r²SCAN+rVV10 predicts that NiO2F2 (space group P-1) has a calculated VBM–CBM gap of 1.02 eV.
PBEsol gives NbTa₂Ru₃ (space group Cmmm) an isotropic aggregate V_S of 2.289 km s⁻¹ and a Debye temperature derived from elastic moduli of 307.6 K.
TM gives Sr₈RuPt₃ (space group Pm3̄m) an atomic volume of 32.5 Å³ per atom.
CHGNet 0.3.0 (machine-learned potential) gives baddeleyite-type TiO₂ an atomic volume of 10.2 Å³ per atom. Experiment gives it a volume of 8.68 Å³/atom (diffraction).
HSE06 gives BaCa₃ZnAg (space group Imm2) an atomic volume of 34.6 Å³ per atom.
r²SCAN+SOC predicts that NbMo2W (space group Ama2) has an average DOS within approximately ±0.4 eV of the Fermi level of 0.684 states/eV per atom and an alloy formation enthalpy from the Pm3̄n parent compounds Nb₃W and Mo₃W of -29.83 meV/atom.
HISS gives ordered Mg₀.₅Zn₀.₂₅Cd₀.₂₅Se (space group Cm) (under biaxial strain of +3% in the (010) plane, other dimensions fixed) a calculated direct gap E_g,dir of 2.683 eV.
r2SCAN predicts that W₃N (space group P6₃22) (cell parameters taken from Ti₃N) has a phonon-limited basal-plane resistivity at 300 K of 66.01 μΩ cm, a 300 K lattice-scattering resistivity along c of 61.75 μΩ cm, a λ_e-ph of 0.877 and an electron mean free path at 300 K of 2.172 nm.